Compound, Symmetry, Functional, Modulus of elasticity in shear [GPa], Young's modulus (Y) [GPa], experimental value
cubic HoTl, Pm-3m, r²SCAN, 19, 53, -
monoclinic Sc2CuSi, P21/m, r2SCAN+rVV10, 57, 144, -
Sr3CuAg2, Pnma, r2SCAN+rVV10, 15, 38, -
tetragonal Al2GeSe, I-42d, r²SCAN, 36, 90, -
monoclinic Y6GaSe3S2, C2/m, r2SCAN+rVV10, 51, 128, -
orthorhombic RuPt2, Immm, r²SCAN, 111, 294, -
thortveitite (scandium pyrosilicate), C2/m, r2SCAN+U, 78, 204, "Young's modulus = 229 GPa (beta (type C), ceramic, 300 K, nanoindentation)"
cubic GeSi7, P-43m, r²SCAN, 67, 163, -
WRh7, C2/m, r²SCAN, 153, 391, -
Heusler Ni2HfAl, -, PBEsol, 48, 133, -
hexagonal ThCd3, P63/mmc, r²SCAN, 20, 56, -
tetragonal Y3Se4, I4/mmm, r²SCAN, 41, 102, -
Ca2MgTeO6, C2/m, r²SCAN, 73, 187, -
tetragonal LiCuInGaTe4, I-4, r2SCAN+rVV10, 18, 47, -
rhombohedral Sr3Au2, R-3, r2SCAN+rVV10, 12, 33, -
monoclinic Sc8NiCu2, C2/m, r²SCAN, 36, 93, -